DFT results

crystal & symmetry & case & experimental value & theory & calculated smallest direct gap [eV] \\
\hline
GaCuSe2 & No. 6 & at 0.5 GPa & GaCuSe2 (chalcopyrite, I-42d) at ambient pressure: band gap 1.67 eV & DFT-LDA & 0.307 \\
ordered Ga0.5Al0.5As & No. 156 & - & - & SCAN & 1.078 \\
Mg3N2 & No. 194 & - & Mg3N2 (anti-bixbyite, Ia-3): band gap 2.8 eV & AK13 & 2.352 \\
tungstenite (WS2) & No. 194 & at 6 GPa & WS2 (P63/mmc) at ambient pressure: smallest direct gap 1.97 eV (spectroscopic ellipsometry) & HSE06+D3(BJ) & 2.372 \\
AgPb2Br5 & C2/c & at 2 GPa & - & r2SCAN+rVV10 & 2.265 \\
ordered InTe0.5S0.5 & No. 31 & +1.2% uniaxial strain along [001] & - & DFT (PBEsol) & 1.003 \\
PtRbO6I & No. 149 & +0.8% biaxial strain in the (11-20) plane & - & vdW-DF & 1.066 \\
FeSi2 & No. 136 & - & FeSi2 (β, Cmce): smallest direct gap 0.89 eV (single crystal, n-type, extrapolated to 0 K, photoconductivity) & HSE06 hybrid DFT & 1.885 \\
ScSn2NbO6 & Amm2 & - & - & CAM-B3LYP & 6.284 \\
vacancy-ordered double perovskite Cs2TeBr6 & - & on the lattice of Cs2TeCl6 & - & GLLB-SC & 3.359 \\
InSc6N7 & No. 148 & - & - & r2SCANh & 2.521 \\
CaCu2SiS4 & I-42m & - & - & GW (G0W0 from r2SCAN) & 2.819 \\
Ga3BSb4 & No. 115 & - & - & HSE06 hybrid DFT & 0.451 \\
ordered Si0.5Sn0.5 & No. 186 & -1.5% biaxial strain in the (0001) plane, other dimensions held & - & DSH & 1.129 \\
GaIn2N3 & No. 164 & - & - & DFT-LDA & 0.927 \\
ordered Ga0.25Al0.75N & No. 215 & +1.5% biaxial strain in the (001) plane & Ga0.25Al0.75N (alloy, wurtzite, P63mc): band gap 5.25 eV (film, 300 K, deep-UV photoluminescence) & GW (G0W0 from r2SCAN) & 4.812 \\
ZnAg2SiSSe3 & No. 8 & - & - & HLE17 & 1.433 \\
tetragonal GeS2 & No. 122 & - & - & DD-RSH-CAM & 4.343 \\
alpha-MgH2 & - & - & - & HSE06 hybrid DFT & 5.814 \\
La2SrTe2F4 & No. 139 & - & - & DD-RSH-CAM & 1.799 \\
1T-SnSe2 & No. 164 & - & smallest direct gap 1.97 eV (CdI2 type, single crystal, 77 K, allowed direct transitions, optical absorption edge) & HSE06+D3(BJ) & 1.879 \\
ZrHf2Ca3O9 & No. 65 & - & - & HISS+SOC & 6.315 \\
AlTlZnSe3Te & No. 1 & - & - & HSE06 hybrid DFT & 1.298 \\
Sn2O3 & P21/c & -1.5% biaxial strain in the (001) plane & - & DFT (PBEsol) & 1.471 \\